DFT results

r²SCAN predicts that Cl_Te in zinc telluride (ZnTe) (No. 160) (under +2% of biaxial strain in the (111) plane, 25% Cl) (remark: doubtful) has a total magnetic moment per cell of 0.364 μ_B and a max. atomic spin moment ms of 0.036 μ_B.
PBEsol gives the (001) surface of tetragonal scheelite BiVO4 (I41/a) (8.7 Å film) an E_vac − E_VBM of 7.15 eV.
PBEsol+D3(BJ) predicts that Cd_Li (9-fold site) in hexagonal lithium antimonide (No. 194) (1 in 18) has an energy of substitution of 1.24 eV.
PBEsol gives bismuth niobate (BiNbO4) (No. 141) a reciprocal of the direction-averaged inverse hole effective mass of 0.635 m_e, a G_Hill of 33.89 GPa, an E_Hill of 93.07 GPa, an elastic stiffness coefficient c11 of 206.0 GPa, an elastic stiffness coefficient c12 of 56.39 GPa and an elastic stiffness coefficient c13 of 86.38 GPa.
LDA gives a sheet of PbSb2Te4 (R-3m) (1 layer) an E_vac − E_VBM of 5.26 eV.
MS2 predicts that the (110) surface of NbBiTe4 (No. 74) (5.7 Å film) has an E_vac − E_VBM of 4.65 eV.
PBEsol gives HfZnO3 (R32) a calculated largest Eg near the Fermi energy of 3.293 eV and a calculated HOMO-LUMO energy gap ΔEHL of 3.293 eV.
PBEsol gives AlGa5P4As2 (No. 156) a G_Hill of 47.58 GPa, an E_Hill of 119.0 GPa, an elastic stiffness coefficient c11 of 149.2 GPa and an elastic stiffness coefficient c12 of 50.78 GPa.
PBEsol gives the (10-10) surface of wurtzite InAs (P63mc) (7.4 Å film) a calculated direct band gap of 0.813 eV. In experiments on InAs (wurtzite, P63mc), the band gap is 0.44 eV (nanostructure, 300 K, polarized photocurrent spectroscopy).
vdW-DF2 predicts that the (100) surface of ZrCo2Si2 (No. 139) (3.7 Å film) has an average DOS within approximately ±0.2 eV of the Fermi level of 0.888 states/eV per atom.
HSE06 predicts that the (110) surface of InScN2 (No. 123) (9.2 Å film) has a calculated direct band gap of 1.394 eV.
revPBE+D3(BJ) gives the (11-20) surface of Al4P2AsSb (No. 160) (8.0 Å film) (remark: doubtful: it includes the strain energy of another functional's geometry) a surface energy of 0.97 J/m2.
PBEsol predicts that the (110) surface of NiFe3 (No. 225) (6.0 Å film) has a magnetic moment per atom of 2.17 μ_B/atom.
WC gives the (0001) surface of rhombohedral bismuth (No. 166) (19.2 Å film) (remark: doubtful) an average DOS within approximately ±0.2 eV of the Fermi level of 0.144 states/eV per atom.
PBEsol gives the (010) surface of TaNbAsP (Imm2) (3.4 Å film) (remark: doubtful) a work function Φ of 4.93 eV.
r²SCAN gives Ni2LaSi (No. 166) a lattice parameter along the a axis of 3.987 Å and a cell length c of 15.10 Å. In experiments on it, a = 4.026, c = 15.066 Å (SrCu2Ga type, rhombohedral, single crystal, 300 K, hexagonal setting, single-crystal XRD).